| Crystal | Symmetry | System | lab value | Theory | Remark | Result |
|---|---|---|---|---|---|---|
| CaHg₄F₁₀ | No. 166 | - | - | r²SCAN+rVV10 | - | calculated band gap 1.81 eV |
| MnSb₂Se₄ | No. 12 | - | - | DFT-r2SCAN | - | magnetic moment per atom 0.00 Bohr magnetons per atom |
| Na6CdSe4 | P63mc | - | - | HSEsol | - | calculated smallest valence-to-conduction band separation at the same k-point 2.40 eV; ρ 3.39 g/cc; signed distance to the hull of all other phases (positive above) 2 meV per atom |
| Yb2(BO3)F | Amm2 | U: 5, valence: 2 | - | r²SCAN+U, with Yb²⁺ and U = 5 eV | - | energy gap E_g including the 4f states at the r2SCAN+U level 0.81 eV |
| AgV₃S₆ | No. 2 | - | - | DFT-r2SCAN | the magnetic order is undecided | maximum on-site magnetic moment 1.36 μ_B; J_s 0.24 T; magnitude of the spin polarisation P at the Fermi energy 100 %; ferromagnetic stabilization energy relative to the lowest competing magnetic order 1 meV per magnetic atom |
| rock-salt MnO | Fm-3m | kelvin: 600 | MnO (Fm-3m): band gap 3.9 eV | PBEsol+DMFT on the frontier bands at 600 K, paramagnetic | - | E_g from paramagnetic frontier-band DMFT 4.6 eV; paramagnetic-state persistent on-site moment (one Cartesian component) from dynamical mean-field theory on the frontier bands 5 μ_B; z component of the instantaneous local moment in frontier-band DMFT 4.97 μ_B |
| Nb₂W₁₃Pd₃In₂ | No. 123 | NSP calculation | - | DFT-r2SCAN | - | atomic volume 16.4 Å^3/atom |
| Ba₂CeTiO₆ | No. 225 | - | - | DFT-r2SCAN | - | magnetic moment per atom 0.00 Bohr magnetons per atom |
| Ba₃TiS₅ | No. 140 | - | - | DFT-HSE06 | - | calculated smallest valence-to-conduction band separation at the same k-point 2.21 eV |
| CaTi₂B₆ | No. 191 | - | - | DFT-PBE | - | calculated band gap 0.00 eV |
| MnFeNi₄Ga₂ | No. 166 | - | - | DFT-r2SCAN | - | formation energy per atom -0.31 eV atom⁻¹ |
| Cs2TlAsCl6 | Fm-3m | - | - | DD-r²SCANH with spin-orbit coupling | - | minimum direct energy gap less the fundamental gap with the dielectric-dependent hybrid DD-r²SCANH 0.00 eV |